Simulation summary

Crystal	Space group	Case	Method	Result	lab value
triclinic C24H12Cl4N4O2S8	P-1, #2	pressurized to 2 GPa	r2SCAN+D3(BJ)	a 3.549 Å; cell parameter along the b axis 11.60 Å; cell parameter along the c axis 15.47 Å; D_calc 2.101 g/cc; mean distance to the closest neighbouring atom 1.303 Å; minimum first-shell coordination distance d_min of O 1.254 Å	C24H12Cl4N4O2S8 (P-1): a = 3.757, b = 12.243, c = 15.804 Å (293.1 K, X-ray diffraction, on the paper's own axes)
orthorhombic TiTaRe2Mo2	Imm2, #44	-	DFT-r2SCAN	a 5.164 Å; cell parameter along the b axis 5.242 Å; cell parameter along the c axis 7.335 Å; D_calc 13.27 g/cc; mean distance to the closest neighbouring atom 2.734 Å; minimum first-shell coordination distance d_min of Mo 2.582 Å	-
monoclinic PtPdGeSi	Pm, #6	uniaxially strained by -2% along [001]	DFT-r2SCAN	a 5.753 Å; cell parameter along the b axis 3.607 Å; cell parameter along the c axis 5.992 Å; D_calc 10.74 g/cc; mean distance to the closest neighbouring atom 2.458 Å; minimum first-shell coordination distance d_min of Pt 2.398 Å	-
orthorhombic SrCaZr2O6	Pmn2_1, #31	-	DFT-r2SCAN	a 8.113 Å; cell parameter along the b axis 5.821 Å; cell parameter along the c axis 5.698 Å; D_calc 5.013 g/cc; mean distance to the closest neighbouring atom 2.164 Å	-
Ti4CoNi3Si4	Pm	-3% uniaxial strain along [010]	DFT-r2SCAN	a 6.187 Å; cell parameter along the b axis 3.533 Å; cell parameter along the c axis 7.024 Å; D_calc 5.828 g/cc; mean distance to the closest neighbouring atom 2.362 Å; minimum first-shell coordination distance d_min of Ti 2.551 Å	-
tetragonal Ca2MoSeO8	I-4, #82	-	DFT-HSE06	a 5.164 Å; cell parameter along the c axis 11.56 Å; D_calc 4.127 g/cc; mean distance to the closest neighbouring atom 1.828 Å; minimum first-shell coordination distance d_min of Mo 1.764 Å; longest Mo–X distance (X = first-shell neighbor) 1.764 Å	-
SrAuAs	P-6m2	+1.2% biaxial strain in the (0001) plane	DFT-r2SCAN	a 4.506 Å; cell parameter along the c axis 4.343 Å; D_calc 7.820 g/cc; mean distance to the closest neighbouring atom 2.864 Å; minimum first-shell coordination distance d_min of Au 2.601 Å; longest Au–X distance (X = first-shell neighbor) 2.601 Å	-
trigonal Nb3Cr3C2N4	P3m1, #156	-	DFT-r2SCAN	a 3.059 Å; cell parameter along the c axis 14.80 Å; D_calc 7.126 g/cc; mean distance to the closest neighbouring atom 2.113 Å	-
Nb6MoMn	Fmmm	-	DFT-r2SCAN	a 6.396 Å; cell parameter along the b axis 6.402 Å; cell parameter along the c axis 13.07 Å; D_calc 8.792 g/cc; mean distance to the closest neighbouring atom 2.766 Å	-
orthorhombic CuAgC4N6	Amm2, #38	(001)-plane biaxial strain: +2%	DFT-r2SCAN	a 32.51 Å; cell parameter along the b axis 3.560 Å; cell parameter along the c axis 5.850 Å; D_calc 2.977 g/cc; mean distance to the closest neighbouring atom 1.313 Å; minimum first-shell coordination distance d_min of Ag 2.032 Å	-
Rh3Co13	Cmm2	+1% biaxial strain in the (010) plane	DFT-PBEsol	a 5.111 Å; cell parameter along the b axis 8.002 Å; cell parameter along the c axis 8.760 Å; D_calc 9.964 g/cc; mean distance to the closest neighbouring atom 2.462 Å; minimum first-shell coordination distance d_min of Rh 2.478 Å	-
ScInPbCl6	P312	-	DFT-HSE06	a 7.126 Å; cell parameter along the c axis 6.767 Å; D_calc 3.235 g/cc; mean distance to the closest neighbouring atom 2.632 Å; minimum first-shell coordination distance d_min of Sc 2.505 Å; longest Sc–X distance (X = first-shell neighbor) 2.505 Å	-
orthorhombic HfSnO4	Pmn2_1, #31	-	DFT-r2SCAN	a 3.204 Å; cell parameter along the b axis 9.588 Å; cell parameter along the c axis 4.797 Å; D_calc 8.139 g/cc; mean distance to the closest neighbouring atom 2.067 Å; minimum first-shell coordination distance d_min of O 2.060 Å	-
In3Al2N4Sb	R3m	-	DFT-r2SCAN	a 3.536 Å; cell parameter along the c axis 46.04 Å; D_calc 5.758 g/cc; mean distance to the closest neighbouring atom 2.116 Å; minimum first-shell coordination distance d_min of N 1.830 Å; longest N–X distance (X = first-shell neighbor) 2.266 Å	-
rhombohedral Lu2S3	R-3m, #166	(0001)-plane biaxial strain: -1%	HSE06+D3	a 3.865 Å; cell parameter along the c axis 29.13 Å; D_calc 5.899 g/cc; mean distance to the closest neighbouring atom 2.616 Å; minimum first-shell coordination distance d_min of Lu 2.557 Å; longest Lu–X distance (X = first-shell neighbor) 2.852 Å	unstrained Lu2S3 (corundum, R-3c): density 6.26 g/cm³
Mn2FeCo4Ni5	Pmm2	+3% biaxial strain in the (001) plane	DFT-PBEsol	a 3.592 Å; cell parameter along the b axis 3.618 Å; cell parameter along the c axis 9.978 Å; D_calc 8.901 g/cc; mean distance to the closest neighbouring atom 2.437 Å; minimum first-shell coordination distance d_min of Ni 2.433 Å	-
monoclinic Ca2CuF8	C2/m, #12	(010)-plane biaxial strain: +1%	DFT-r2SCAN	a 9.575 Å; cell parameter along the b axis 7.155 Å; cell parameter along the c axis 4.483 Å; D_calc 3.404 g/cc; mean distance to the closest neighbouring atom 1.982 Å; minimum first-shell coordination distance d_min of Ca 2.252 Å	-
trigonal Ti6CO2	P-31m, #162	-	DFT-r2SCAN	a 5.183 Å; cell parameter along the c axis 4.784 Å; D_calc 4.941 g/cc; mean distance to the closest neighbouring atom 2.096 Å	-
tetragonal Al3B2Sb5	I-4m2, #119	(001)-plane biaxial strain: -4.5%	DFT-HSE06	a 3.877 Å; cell parameter along the c axis 30.60 Å; D_calc 5.138 g/cc; mean distance to the closest neighbouring atom 2.445 Å; minimum first-shell coordination distance d_min of B 2.314 Å; longest B–X distance (X = first-shell neighbor) 2.320 Å	-
tetragonal Au5Cu3	I4mm, #107	-	DFT-r2SCAN	a 4.008 Å; cell parameter along the c axis 15.30 Å; D_calc 15.88 g/cc; mean distance to the closest neighbouring atom 2.675 Å; minimum first-shell coordination distance d_min of Cu 2.595 Å; longest Cu–X distance (X = first-shell neighbor) 2.835 Å	-
rhombohedral LiLuS2	R-3m, #166	(0001)-plane biaxial strain: -4.5%	DFT-HSE06	a 3.654 Å; cell parameter along the c axis 18.84 Å; D_calc 5.625 g/cc; mean distance to the closest neighbouring atom 2.627 Å; minimum first-shell coordination distance d_min of Lu 2.636 Å; longest Lu–X distance (X = first-shell neighbor) 2.636 Å	unstrained LiLuS2 (α-NaFeO2 type, R-3m): a = 3.813, c = 18.41 Å (X-ray diffraction)
monoclinic Zn2Si2PSb2As	C2, #5	(001)-plane biaxial strain: +4.5%	DFT-HSE06	a 13.24 Å; cell parameter along the b axis 6.095 Å; cell parameter along the c axis 5.603 Å; D_calc 4.428 g/cc; mean distance to the closest neighbouring atom 2.448 Å; minimum first-shell coordination distance d_min of Si 2.338 Å	-
monoclinic Pt5Se9Te	Cm, #8	uniaxially strained by -1.2% along [001]	r2SCAN+D3(BJ)	a 12.34 Å; cell parameter along the b axis 3.783 Å; cell parameter along the c axis 13.87 Å; D_calc 9.468 g/cc; mean distance to the closest neighbouring atom 2.520 Å; minimum first-shell coordination distance d_min of Pt 2.505 Å	-
CrCo2	Cmcm	+2% biaxial strain in the (001) plane	DFT-r2SCAN	a 2.507 Å; cell parameter along the b axis 13.04 Å; cell parameter along the c axis 3.884 Å; D_calc 8.887 g/cc; mean distance to the closest neighbouring atom 2.420 Å; minimum first-shell coordination distance d_min of Cr 2.422 Å	-